Calculations on Bi4CoP4Rh3 (P1, #1) (-3% biaxial strain in the (100) plane) with PBEsol+DMFT yield a calculated energy band gap of 0.00 eV.
With DFT-HSE06, we obtain for AgAu4Ca2Sn3 (P-4m2, #115) a calculated energy band gap of 0.00 eV.
With BLYP, we obtain for Ga4InNaSe8 (P-42m, #111) (on the lattice of CuInGa4Se8) a calculated energy band gap of 0.44 eV.
Calculations on Ca2Fe2Sn2C (C2/m) (on the lattice of Ca2Fe2Ge2C) with DFT-PBEsol yield a calculated energy band gap of 0.00 eV.
With r2SCAN+rVV10, we obtain for CrS2Sb (C2/m, #12) a calculated energy band gap of 0.00 eV.
With DFT (LDA), we obtain for Al4Rh3Ru (P4/mmm, #123) a calculated energy band gap of 0.00 eV.
Calculations on melilite-type Ge2MnOS6Sr2 (spins alternating (100) planes) with EV93 yield a calculated energy band gap of 2.08 eV. In the lab, Ge2MnOS6Sr2 (P-421m) shows a band gap of 3.2 eV (powder, diffuse reflectance).
Calculations on gamma-gallium selenide (R3m, #160) with DD-r2SCANH yield a calculated energy band gap of 2.11 eV. In the lab, it shows a band gap of 2.0 eV.
With DFT-HSE06, we obtain for Pb3Cd2S3Te2 (R3m) (-1.5% uniaxial strain along [1-100]) a calculated energy band gap of 1.03 eV.
With HSE06+D3, we obtain for C4H5NO4S (P-1, #2) (+4.5% biaxial strain in the (001) plane, other dimensions held) a calculated energy band gap of 5.10 eV.
With PBEsol+D3(BJ), we obtain for H2KO3PSe (Cm, #8) (+3.6% shear strain between [100] and [010]) a calculated energy band gap of 3.86 eV.
With DFT-HSE06, we obtain for PSeU (P4/nmm, #129) (+1.6% uniaxial strain along [001]) a calculated energy band gap of 0.00 eV.
With PBE0, we obtain for PS2 (C2/m, #12) a calculated energy band gap of 2.25 eV.
Calculations on In2N (P63mc) with DFT-r2SCAN yield a calculated energy band gap of 0.00 eV.
With DFT-HSE06, we obtain for InN (F-43m) (+4.5% shear strain between [110] and [001]) a calculated energy band gap of 0.43 eV. Measurements on unstrained InN (zincblende, F-43m) find a band gap of 0.61 eV (direct).
With PBEsol+D3(BJ), we obtain for AgISrTe (P4/nmm, #129) a calculated energy band gap of 0.00 eV.
With DFT-HSE06, we obtain for Ti6IrBi (Pm-3) a calculated energy band gap of 0.00 eV.
With DFT-PBEsol, we obtain for Ni4Se (P-421c) a calculated energy band gap of 0.00 eV.
Calculations on potassium tetratitanate (K2Ti4O9) (C2/m, #12) (+1.2% uniaxial strain along [010]) with DD-RSH-CAM yield a calculated energy band gap of 6.58 eV. Experimentally, unstrained K2Ti4O9 (C2/m) has a band gap of 3.54 eV (optical absorption edge).
Calculations on ordered MgSn2Se2.5Te0.5 (P3m1, #156) with v2-sregTM (remark: doubtful: the gap is so narrow that the bands may be crossed or inverted) yield a calculated energy band gap of 0.03 eV.
With HSE06+D3(BJ), we obtain for ReS2Te2W (Cm, #8) (at 2 GPa) a calculated energy band gap of 0.00 eV.
With WC, we obtain for OV2 (P-3m1, #164) a calculated energy band gap of 0.00 eV.
With DFT-PBEsol, we obtain for CoInMn2N (P4/mmm, #123) (-1% biaxial strain in the (001) plane) a calculated energy band gap of 0.00 eV.
With DFT-r2SCAN, we obtain for RaZn2P2 (P-3m1) (on the lattice of RaCd2P2) a calculated energy band gap of 0.47 eV.